Calculated properties

- ScMo5 in C2/m: DFT-LDA density of states within about 0.2 eV of the Fermi level 0.700 states/eV per atom
- MoPd3Si5 in P3m1, on the lattice of MoNi3Si5: DFT (r2SCAN) density of states within about 0.2 eV of the Fermi level 0.383 states/eV per atom
- hexagonal WC in P-6m2: DFT (PBEsol) density of states within about 0.2 eV of the Fermi level 0.147 states/eV per atom, shear modulus (Hill average) 296.5 GPa, Young's modulus (Hill average) 716.4 GPa, elastic constant C11 736.9 GPa, elastic constant C12 243.5 GPa, elastic constant C13 188.4 GPa [expt.: shear modulus 270 GPa (298 K), Young's modulus 700 GPa (hexagonal), C11 720 GPa (single crystal, ultrasonic pulse-echo), C12 254 GPa (single crystal), C13 267 GPa (single crystal)]
- La2GaAl2Ge in P-6m2: LAK density of states within about 0.2 eV of the Fermi level 0.380 states/eV per atom
- Sc4Ag2AuAl in R-3m, no. 166: AM05 density of states within about 0.2 eV of the Fermi level 0.867 states/eV per atom
- HfPdNiAl in P-3m1: DFT-LDA density of states within about 0.2 eV of the Fermi level 0.552 states/eV per atom
- ZnRhTe in F-43m, no. 216, +2.4% biaxial strain in the (110) plane, other dimensions held: vdW-DF2 density of states within about 0.2 eV of the Fermi level 0.664 states/eV per atom, mean Fermi velocity 4.793 10⁵ m/s, energy relative to the unstrained cell 10.31 meV/atom, mean in-plane stress, positive in tension 3.066 GPa
- TiSe in Pnma, no. 62, +0.8% uniaxial strain along [001]: TM density of states within about 0.2 eV of the Fermi level 0.567 states/eV per atom
- Ba2Zn2As2O in I4/mmm, no. 139: hybrid DFT (HSE06) density of states within about 0.2 eV of the Fermi level 0.134 states/eV per atom
- Ta6PdPt in Pm-3: OFR2 density of states within about 0.2 eV of the Fermi level 1.050 states/eV per atom
- Y2Cu2In in P4/mbm, no. 127, +1.6% uniaxial strain along [110]: hybrid DFT (HSE06) density of states within about 0.2 eV of the Fermi level 0.651 states/eV per atom, energy relative to the unstrained cell 1.159 meV/atom, uniaxial stress, positive in tension 1.062 GPa
- HfMnCrO6 in P312, no. 149, on the lattice of TiMnCrO6: SCAN+rVV10 density of states within about 0.2 eV of the Fermi level 0.351 states/eV per atom, spin polarisation near the Fermi level 100 %, largest spin moment on one atom 2.674 μB